DFT results

r²SCAN+U predicts that MnFe2Ti3(PO4)6 (space group P1, No. 1) has an elastic modulus c24 of -13.5 GPa, an elastic modulus c25 of -3.6 GPa, an elastic modulus c26 of -20.7 GPa, an elastic modulus c34 of -6.6 GPa, an elastic modulus c35 of -14.5 GPa and an elastic modulus c36 of -5.8 GPa.
DFT-r2SCAN gives Hf2CoB2 (space group Cmmm) an optical absorption per unit volume of a small spherical particle in water between 400 and 700 nm of 12 μm²/μm³ and an optical absorption per unit volume of a small spherical particle in water between 700 and 1350 nm of 8.1 μm²/μm³.
DFT-r2SCAN gives Mg5Cu6Al (space group Immm) an ε1 at 633 nm of -11 and an imaginary part of the relative permittivity at 633 nm of 29.
DFT-r2SCAN gives CdZn(SeCN)4 (space group I-4, No. 82) an average Bader volume per Cd atom of 21.3 Å³, an average Bader volume per Zn atom of 11.4 Å³, an average Bader volume per C atom of 11.9 Å³, an average Bader volume per N atom of 21.0 Å³ and an average Bader volume per Se atom of 35.5 Å³.
DFT-r2SCAN gives sodium bismuth cadmium fluoride (NaBiCd2F8) (space group I4/mmm, No. 139) an electron density-of-states effective mass of 1.0 m_e, a NC (300 K) of 2.5e+19 per cm³, a ΔE to next CB of 1.75 eV, an effective mass of holes of 3.9 m_e, a mdh* of 6.3 m_e and a 300 K effective density of valence-band states NV of 4e+20 per cm³.
r²SCAN+U predicts that CaFePoO6 (space group P-31c, No. 163) has a number of electrons in occupied 3d states per Fe atom of 5.6, a centre of gravity of the occupied Fe 3d states with respect to the top of the valence band of -5.76 eV, a number of electrons in occupied 6p states per Po atom of 1.3, a centre of gravity of the occupied Po 6p states with respect to the top of the valence band of -4.96 eV, a number of electrons in occupied 2p states per O atom of 5.0 and a centre of gravity of the occupied O 2p states with respect to the top of the valence band of -2.59 eV.
DFT-r2SCAN gives ScZrC (space group C2/m) a minimum Zr–C interatomic distance of 2.27 Å and a minimum Sc–C interatomic distance of 2.29 Å.
r²SCAN+rVV10 predicts that Cr2Se2BrCl (space group Pmm2) has a minimum Cr–Cl interatomic distance of 2.38 Å, a minimum Cr–Br interatomic distance of 2.50 Å and a minimum Cr–Se interatomic distance of 2.50 Å.
r²SCAN+rVV10 gives Pb2HgO2(SO4) (space group P-1, No. 2) an E_hull of 0.0 meV atom⁻¹, a cohesive energy of 4.06 eV atom⁻¹, a ρ of 7.71 g/cm³ and an E_form (SOC) of -1.288 eV atom⁻¹.
DFT-r2SCAN predicts that La12Ru6Bi (space group Im-3) has a cell volume per atom of 29.2 Å3/atom.
DFT-r2SCAN predicts that Pd2RuF8 (space group C2/m) has an incompressibility of 51 GPa.
DFT-HSE06 predicts that cesium barium magnesium fluoride (Cs3BaMg2F9) (space group P-3m1, No. 164) has a calculated lowest direct bandgap of 8.97 eV and a calculated band gap including spin-orbit coupling of 8.81 eV.
DFT-r2SCAN gives the Ta-Nb-Mo compound TaNb2Mo (space group F-43m, No. 216) an average Bader volume per Ta atom of 17.5 Å³, an average Bader volume per Nb atom of 16.3 Å³ and an average Bader volume per Mo atom of 19.1 Å³.
DFT-r2SCAN predicts that the Sc-Au compound Sc5Au (space group C2/m, No. 12) has an average QTAIM charge of Au of -2.50 e.
r²SCAN shifted to the HSE06 gap gives SrAlO(BO3) (space group Pccn, No. 56) an E_onset (direct absorption, α = 1/μm) of 7.07 eV, a calculated onset energy in excess of the band gap Eg of 0.59 eV, an E_onset (direct absorption, α = 10/μm) of 8.23 eV, a direct absorption coefficient at 589 nm of 0.00 per μm and an ideal PCE at 0.5 μm absorber thickness (direct transitions only) of 0.0 %.
DFT-r2SCAN predicts that the Ta-Nb-Pd compound TaNbPd4 (space group Pmmm, No. 47) has a bare intraband plasma frequency ħω_p of 5.61 eV, a lowest bare plasma energy over all polarisations of 4.00 eV, a first (lowest) plasmon energy of 10.64 eV, a solar absorptance αs (opaque) of 42 %, a daylight transmittance of a 10 nm film of 21 % and a width of the photon-energy range with hyperbolic dispersion of 0.00 eV.
DFT-r2SCAN gives BaCa2Zn4 (space group Immm) an electric field gradient Vzz at Ba of 6.80 ×10²¹ V/m², an electric field gradient asymmetry η at the barium nucleus of 0.44, an absolute value of eQV_zz/h at the barium nucleus of 38.8 MHz, a Ba NQR frequency ν_NQR (highest line) of 20.0 MHz, an electric field gradient Vzz at Ca of 0.73 ×10²¹ V/m² and an electric field gradient asymmetry η at the calcium nucleus of 0.53.
r²SCAN+rVV10 predicts that cesium yttrium copper chloride (CsYCuCl5) (space group C2/c, No. 15) has an electron effective mass at 9° from the c axis of 0.59 m_e, a me*[010] of 1.5 m_e and a mn* at 9° to the bc-plane normal of 1.9 m_e.
DFT-r2SCAN predicts that Na4OsO5 (space group I4) has a minimum Os–O interatomic distance of 1.88 Å and a minimum Na–O interatomic distance of 2.29 Å.
DFT-r2SCAN predicts that β-KSiH3 has a cell volume per atom of 16.0 Å3/atom. Experiment gives it a volume of 16.26 Å³/atom (diffraction).
DFT-r2SCAN predicts that NdRh3B2 (space group P6/mmm) has a width of the photon-energy range with hyperbolic dispersion of 0.00 eV and an average interband dielectric loss factor ε″ over the 800–2500 nm band of 31.
DFT-r2SCAN predicts that the Ca-La-Pd-Zn compound CaLaPdZn (space group Amm2, No. 38) has an absolute value of eQV_zz/h at the lanthanum nucleus of 15.1 MHz, a La NQR frequency ν_NQR (highest line) of 3.02 MHz, an electric field gradient Vzz at Pd of 10.2 ×10²¹ V/m², an electric field gradient asymmetry η at the palladium nucleus of 0.95, an absolute value of eQV_zz/h at the palladium nucleus of 163 MHz and a Pd NQR frequency ν_NQR (highest line) of 43.5 MHz.
DFT-r2SCAN gives Ti4AlC2Se (space group P-6m2) a minimum Ti–C interatomic distance of 2.13 Å, a minimum Ti–Se interatomic distance of 2.59 Å and a minimum Ti–Al interatomic distance of 2.89 Å.
r²SCAN+rVV10 gives sodium bismuth tin sulfide (NaBiSnS3) (space group P21/m, No. 11) a number of electrons in occupied 3p states per S atom of 4.8 and a centre of gravity of the occupied S 3p states with respect to the top of the valence band of -2.39 eV.
r²SCAN+U predicts that magnesium nickel oxide (MgNi2O4) (space group Cmcm, No. 63) has a local magnetic moment on Ni of 1.13 μB.
DFT-r2SCAN predicts that strontium magnesium bismuth hydride (SrMgBiH) (space group P4/nmm, No. 129) has an energy separation between the two highest valence bands of 0.11 eV.
r²SCAN+U gives cesium gallium chromium fluoride (CsGaCrF6) (space group Imma, No. 74) a total magnetic moment per atom of 0.44 μ_B/atom.
DFT-r2SCAN gives the Yb-Mg-Pd compound YbMgPd (space group Pnma, No. 62) an optical absorption per unit volume of a small spherical particle in water between 400 and 700 nm of 25 μm²/μm³ and an optical absorption per unit volume of a small spherical particle in water between 700 and 1350 nm of 4.4 μm²/μm³.
DFT-r2SCAN predicts that tungsten manganese phosphide (WMnP2) (space group P63/mmc, No. 194) has a size of the spin moment per manganese atom with spin-orbit interaction included of 2.72 μB.
DFT-r2SCAN gives Au2In (space group Cmc21) a total DOS at the Fermi energy calculated with SOC of 0.27 per eV per atom.
DFT-r2SCAN gives the Ti-Ni-Al compound TiNi6Al5 (space group Immm, No. 71) a number of electrons in occupied 3d states per Ti atom of 2.9, a normalized first moment of the occupied Ti 3d projected density of states about EF of -2.78 eV, a number of electrons in occupied 3d states per Ni atom of 8.9, a normalized first moment of the occupied Ni 3d projected density of states about EF of -2.48 eV, a number of electrons in occupied 3p states per Al atom of 2.5 and a normalized first moment of the occupied Al 3p projected density of states about EF of -4.35 eV.
r²SCAN+rVV10 predicts that TaNi2Te2Se (space group P21/m, No. 11) has a bulk resistivity times mean free path along the axis where the product is largest of 232 ×10⁻¹⁶ Ω m².